Computed values

[r2SCAN meta-GGA] Co₃Fe₃LiP₄ (P6̄m2, #187): V/N = 11.5 Å³/atom
[DFT (PBE)] VTbB₄ (Cmmm, #65): V/N = 10.1 Å³/atom
[r2SCAN meta-GGA] RbNaZrF6 (Cmcm): V/N = 16.9 Å³/atom
[r2SCAN+U] Fe₂O₃ (R3m, #160): V/N = 10.8 Å³/atom; vs measured: Fe2O3 (R-3c): volume = 10.09 Å³/atom (diffraction)
[r2SCAN meta-GGA] Mn₂SbTe (I4̄2d, #122): V/N = 30.9 Å³/atom
[r2SCAN+rVV10] SrBaCs₂I₆ (R3, #146): V/N = 52.6 Å³/atom
[r2SCAN meta-GGA] ThRhGe (P63/mmc): V/N = 21.2 Å³/atom
[r2SCAN+rVV10] Re₃TlTe₄Cl₂ (I4̄m2, #119): V/N = 28.4 Å³/atom
[r2SCAN meta-GGA] Mo₆GdS₈ (R3̄, #148): V/N = 18.3 Å³/atom
[r2SCAN meta-GGA] BaPaO3 (Pm-3m): V/N = 18.1 Å³/atom
[r2SCAN meta-GGA] V₃Co₂O₁₀ (P1̄, #2): V/N = 9.2 Å³/atom
[r2SCANh] PtSiS (P2₁, #4): V/N = 16.4 Å³/atom
[r2SCAN+rVV10] LuLiI₂Br₂ (P2/c, #13): V/N = 32.6 Å³/atom
[r2SCANh] ZnSrOSe (P6₃mc, #186): V/N = 20.6 Å³/atom
[DFT (PBE)] W₅Si₃ (I4/mcm, #140): V/N = 14.5 Å³/atom
[r2SCAN meta-GGA] VMnLiS₃ (R3c, #161): V/N = 15.8 Å³/atom
[r2SCAN meta-GGA] AlB2-type YbSi₂: V/N = 18.3 Å³/atom
[r2SCAN meta-GGA] ZrPb2 (P6222): V/N = 25.0 Å³/atom
[DFT (PBE)] AlPtLaO (P4/nmm, #129): V/N = 19.5 Å³/atom
[r2SCAN meta-GGA] Ag₂CuRb₃Sb₂ (C2/m, #12): V/N = 33.0 Å³/atom
[r2SCAN meta-GGA] BaCoO2 (P3121): V/N = 16.6 Å³/atom; vs measured: volume = 16.62 Å³/atom (diffraction)
[r2SCAN+U+rVV10] CrK₂Cl₄ (P2₁/c, #14): V/N = 26.9 Å³/atom
[r2SCAN meta-GGA] Mg₂BaF₆ (Fm3̄m, #225): V/N = 13.9 Å³/atom
[r2SCAN+rVV10] Cs₂SeBr₆ (Fm3̄m, #225): V/N = 33.8 Å³/atom